Calculated properties

Compound	Space group	System	experimental value	Method	Average volume per atom [A^3/atom]
copper nickel oxide (Cu2NiO4)	Imma	biaxial ε_∥ = -1%, (001) plane	-	DFT (PBE)	10.1
alpha-LiFeO2-type lithium indium oxide	-	-	-	DFT (PBE)	11.3
platinum cobalt nickel silicide (PtCoNi2Si4)	Pm	-	-	revPBE	13.1
zirconium tin oxide (ZrSnO4)	P-3m1	biaxial ε_∥ = +1.5%, (0001) plane	-	PBE+D3(BJ)	14.2
intermetallic CeLaRu4	F-43m	-	-	DFT (PBEsol)	17.7
lithium calcium aluminum fluoride (LiCAF)	-	biaxial ε_∥ = -0.75%, (0001) plane	unstrained LiCaAlF6 (P-31c): volume = 11.63 Å³/atom (diffraction)	DFT (PBEsol)	11.5
alpha-silicon nitride	P31c	biaxial ε_∥ = -1.2%, (0001) plane	unstrained Si3N4 (P31c): volume = 10.49 Å³/atom (diffraction)	GFN1-xTB (tight binding)	11.3
Eu2STe	P4/mmm	-	-	DFT (r2SCAN)	30.7
gallium aluminum arsenide (Ga3AlAs4)	P3m1	-	-	PET-MAD-S 1.6 (machine-learned potential)	22.9
molybdenum chromium nitride (Mo2CrN3)	P-6m2	-	-	DFT (PBEsol)	9.3
boron nitride	Fmm2	-	BN (F-43m): volume = 5.91 Å³/atom (diffraction)	DFT-LDA	8.8
hafnium tantalum oxide (HfTa2O6)	P-3m1	-	-	DFT (PBEsol)	10.2
Cu2SiP2	Pmmm	at 10 GPa	-	DFT (r2SCAN)	13.9
Sn2C3Si3	P3m1	-	-	DFT-LDA	14.8
6H-SiC	P63mc	-0.5% uniaxial strain along [11-20]	unstrained SiC (6-layer polytype, P63mc): volume = 10.36 Å³/atom (diffraction)	DFT (PBE)	10.5
AsNbTe4	Cmmm	pressure: 0.5 GPa	-	DFT (PBE)	31.0
TaSi4C5	R3m	-	-	DFT (PBE)	11.3
InGa2As3	P3m1	-	-	DFT (PBEsol)	24.5
cerium cobalt tin germanide (CeCo2SnGe)	I4mm	-	-	DFT (PBE)	18.3
ReSTe	R3m	-	ReSTe (F-43m): volume = 21.19 Å³/atom (diffraction)	r2SCAN+D3(BJ)	20.6
iron gallium oxide (Fe3GaO6)	R3	biaxial ε_∥ = +0.5%, (0001) plane	-	MACE-MPA-0 (machine-learned potential)	10.7
sodium thiophosphate	P-421c	pressure: 3 GPa	Na3PS4 (P-421c) at ambient pressure: volume = 21.44 Å³/atom (300 K, diffraction)	DFT-LDA	18.2
calcium lead tin oxide (CaPbSn2O6)	Amm2	pressure: 4 GPa	-	SevenNet-l3i5 (machine-learned potential)	13.3
intermetallic BaPd2Bi2	P4/mmm	-	-	DFT (r2SCAN)	27.8